formula; symmetry; case; theory; computed band gap [eV]; lab value
YBi2O4Cl; P4/mmm; -; revTPSS; 1.4; optical gap 2.5 eV (from a Tauc plot that assumes an indirect gap, at an unstated temperature, by diffuse reflectance, on a powder)
L12 Cu3Au; Pm-3m, no. 221; at 8 GPa; vdW-DF2; 0.0; Cu3Au (Pm-3m) at ambient pressure: band gap 0 eV (a metal, no gap)
Mg2SiS4; Fd-3m; -; DFT-PBEsol; 1.2; -
rhombohedral TiSiC2; R3m, no. 160; -; HSEsol; 2.0; -
calcite-type magnesium carbonate; -; -; HSE06@PBE; 7.2; -
β-strontium cyanamide; -; +1.6% biaxial strain in the (0001) plane; HSE06@PBE; 4.3; -
zinc-blende CdTe; F-43m; +3% biaxial strain in the (001) plane, other dimensions held; DFT-HSE06; 1.3; unstrained CdTe (sphalerite, F-43m): band gap 1.5 eV (at Γ)
B1 lithium fluoride; -; -; PBE+D3(BJ); 9.4; band gap 14.2 eV (single crystal, direct)